monoclinic GaAl<sub>5</sub>AsP<sub>5</sub> (space group Cm) | LDA | calculated band gap: 0.00 eV
tetragonal CoCu<sub>2</sub>(110) surface (space group I4/mmm), 5.2 Å thick | GGA-PBEsol | calculated band gap: 0.00 eV
rhombohedral ordered Ga<sub>0.25</sub>In<sub>0.75</sub>As(11-20) surface (space group R3m), 8.6 Å thick | HSE06+D3(BJ)-ATM | calculated band gap: 1.44 eV; vs measured: bulk Ga0.25In0.75As (alloy, F-43m): band gap 0.57 eV (13 K, photoluminescence)
MgCrO4 (space group I41/amd), (110) surface, 9.4 Å film | GGA-PBEsol (remark: doubtful) | calculated band gap: 1.91 eV
orthorhombic ordered Zr<sub>0.5</sub>Ti<sub>0.5</sub>Si<sub>2</sub> (space group Amm2) | AM05 | calculated band gap: 0.00 eV
hexagonal niobium disilicide | r²SCAN | calculated band gap: 0.00 eV; vs measured: band gap 0 eV (a metal, no gap)
CsCl-type HfOs(110) surface, 4.6 Å thick | GGA-PBEsol | calculated band gap: 0.00 eV
rhombohedral ordered CdS<sub>0.5</sub>Te<sub>0.5</sub>(11-20) surface (space group R3m), 4.4 Å thick | PBE0@PBE | calculated band gap: 3.51 eV